* BST50 (BaSrTi2O6) [No. 99], +3% biaxial strain in the (001) plane, other dimensions held: PBEsol theoretical bandgap 1.73 eV [observed: Ba0.5Sr0.5TiO3 (alloy, Pm-3m): optical gap 3.05 eV (film, spin-coated at 5500 rpm on Si(100), annealed 850 C, reflectance Tauc plot)]
* MoW2Ta2N5 [No. 5], at 6 GPa: PBEsol theoretical bandgap 0.00 eV
* Cd5SeTe4 [No. 139], at 4 GPa: r²SCAN theoretical bandgap 0.00 eV [observed: Cd5SeTe4 (alloy, F-43m) at ambient pressure: band gap 1.43 eV (photoluminescence)]
* Al3In3PAs5 [No. 8], -4.5% uniaxial strain along [001]: LDA theoretical bandgap 0.44 eV
* silica (SiO2) [No. 181], -1.6% biaxial strain in the (0001) plane: PBE theoretical bandgap 5.85 eV [observed: unstrained SiO2 (amorphous, fused silica): band gap 8.7 eV]
* TaNbMo2As4 [Pm], -3.6% biaxial strain in the (001) plane: PBE theoretical bandgap 0.00 eV
* Hg4TeSe3 [P-43m], +2% biaxial strain in the (001) plane: mBJ theoretical bandgap 0.00 eV
* L11 CuNi, -2.4% biaxial strain in the (0001) plane: PBEsol theoretical bandgap 0.00 eV